Compound & Symmetry & Case & Theory & Result & experiment \\
\hline
Li₆Pb₄TaNbN₈ & C2, no. 5 & - & LC-ωPBE & calculated minimum direct energy gap 7.218 eV; median photon energy of the optical transitions 10.48 eV & - \\
BaCaSbBr & R3̄m, no. 166 & - & r2SCAN & calculated minimum direct energy gap 2.353 eV & - \\
LiHfIrSi & F4̄3m, no. 216 & - & HSE06 & calculated minimum direct energy gap 3.100 eV & - \\
Cd5Hg2STe6 & Cm & - & B3LYP & calculated minimum direct energy gap 1.129 eV & - \\
titanium dioxide & P6₃/mmc, no. 194 & - & PBEsol & calculated minimum direct energy gap 3.300 eV & TiO2 (anatase, I41/amd): smallest direct gap = 3.98 eV (experiment quoted from earlier work) \\
Pb₂Mg₂SSe₃ & P3m1, no. 156 & lattice parameters set to Pb₂Cd₂SSe₃ values & PBEsol & calculated minimum direct energy gap 1.586 eV & - \\
lithium barium orthosilicate & I4̄2m, no. 121 & biaxially strained by +2% in the (100) plane, cell otherwise fixed & B3PW91 & calculated minimum direct energy gap 6.620 eV; median photon energy of the optical transitions 12.79 eV & - \\
In₄Ga₃P₆Sb & R3m, no. 160 & - & B3PW91 & calculated minimum direct energy gap 0.736 eV & - \\
Na₂AuGaF₆ & C2/m, no. 12 & - & HSE06 & calculated minimum direct energy gap 4.724 eV & - \\
HfSSe & P6₃mc, no. 186 & - & HSE06 & calculated minimum direct energy gap 2.432 eV & - \\
C10H6S2 & P-1 & - & HSE06+D3(BJ) & calculated minimum direct energy gap 3.183 eV & - \\
Sr2CoNbO6 & Fm-3m & - & HSE06 & calculated minimum direct energy gap 3.709 eV & - \\